In the lab, unstrained Fe (Im-3m) shows a volume of 11.84 Å³/atom (diffraction). PBEsol predicts that α-Fe (-1.6% uniaxial strain along [111]) has a cell volume per atom of 11 Å³/atom. HSE06 predicts that NiCu6 [C2/m] has a DOS near E$_F$ (about ±0.2 eV) of 0.279 states/eV per atom. PBEsol gives CuFeBr2I2 [P1] (-2% biaxial strain in the (010) plane) an electron effective mass m* of 3.40 m₀. HSE06 predicts that ZrMoGaC [P3m1] has a cell volume per atom of 15 Å³/atom. BLYP predicts that cubic LaCoO3 [Pm-3m] has a DOS near E$_F$ (about ±0.2 eV) of 0.896 states/eV per atom and a spin polarization ratio near the Fermi energy of -79.74 %. PET-OMat-S (machine-learned potential) gives Ta$_2$W$_3$N$_5$ [Amm2] (-1% biaxial strain in the (001) plane) an E(ε) − E(0) of 4.515 meV per atom and an average in-plane stress (tensile positive) of -7.049 GPa. In the lab, WSe2 (monolayer, P63/mmc) shows a hole mass of 0.45 m_e (monolayer, temperature dependence of Shubnikov-de Haas oscillation amplitude). mTASK gives 2H-WSe$_2$ (+2.25% shear strain between [1-100] and [11-20]) an orientationally averaged effective hole mass (harmonic average) of 0.802 m₀ and a median optical excitation energy of 4.768 eV. r²SCAN gives HoSH [P$\bar{6}$m2] a formation energy per atom of -1.6 eV/atom. HSE06 gives CoNiAuAgSn$_4$ [Cm] (remark: doubtful: it includes the strain energy of another functional's geometry) a formation energy per atom of 0.0 eV/atom. Experimentally, LiAlSe2 (Pna21) has a band gap of 3.6 eV (powder, optical band gap). HSE12 predicts that tetragonal LiAlSe₂ [I4̄2d, no. 122] has a computed minimum direct band gap of 4.280 eV. r²SCAN predicts that L12 TiIr3 [Pm-3m] (at 8 GPa) has a computed band gap E$_g$ of 0.0 eV. AM05 predicts that B27 TiSi has a DOS near E$_F$ (about ±0.2 eV) of 0.311 states/eV per atom. PBEsol gives NiIr$_2$Si$_2$ [P$\bar{3}$m1] (on the lattice of RuIr2Si2) a K$_0$ of 188 GPa. vdW-DF3-opt1 gives orthorhombic WVS₄ [Cmm2, No. 35] a cell volume per atom of 17 Å³/atom. r²SCAN predicts that Fe9Mo3Co2 [Amm2] (at 15 GPa) (remark: doubtful) has a lattice parameter a of 4.053 Å, a lattice parameter b of 4.051 Å, a length of lattice vector c of 19.89 Å, a density ρ of 9.239 g/cm^3, a mean NN distance of 2.459 Å and a distance from molybdenum to the closest atom in its first coordination shell of 2.467 Å. r²SCAN+rVV10 predicts that Sr$_2$TeI$_2$ [R$\bar{3}$m] has a cell volume per atom of 42 Å³/atom. r²SCAN gives TiMo$_4$In [F$\bar{4}$3m] a DOS near E$_F$ (about ±0.2 eV) of 0.816 states/eV per atom, a G$_{VRH}$ of 71.14 GPa, a polycrystalline Young's modulus (Hill) of 189.9 GPa, an elastic stiffness c11 of 262.4 GPa, an elastic stiffness c12 of 155.6 GPa and an elastic stiffness c44 of 86.19 GPa. r²SCAN+rVV10 predicts that C$_{26}$H$_{10}$N$_4$Se$_4$ [P$\bar{1}$] (remark: doubtful) has an electron effective mass m* of 1.45 m₀. r²SCAN gives Nb$_2$RuAg$_3$ [P6$_3$/mmc] a cell volume per atom of 17 Å³/atom. rev-vdW-DF2 gives GeAs$_4$STe$_6$ [P$\bar{3}$m1] a cell volume per atom of 27 Å³/atom. PBEsol gives Ti2V3Mo [R-3m] an elastic stiffness c33 of 272.3 GPa, an elastic stiffness c44 of 39.38 GPa, a Poisson's ratio (Voigt–Reuss–Hill average) of 0.385, a polycrystalline longitudinal sound velocity of 6.017 km/s, a transverse wave speed c$_T$ in a polycrystalline solid of 2.600 km/s and an elastic Debye temperature θ$_D$ of 355.5 K. DD-RSH-CAM predicts that C$_{20}$H$_{14}$S$_2$ [P2$_1$/c] has a computed band gap E$_g$ of 2.8 eV. SevenNet-0 (machine-learned potential) gives natrochalcite-type RbH$_3$Cu$_2$S$_2$O$_{10}$ (remark: not the ground state; without LO-TO splitting) a top zone-centre optical mode of 3554 cm⁻¹. PBEsol gives TiFeCoSi [P4$_2$/mmc] a density ρ of 6.971 g/cm^3 and a mean NN distance of 2.461 Å.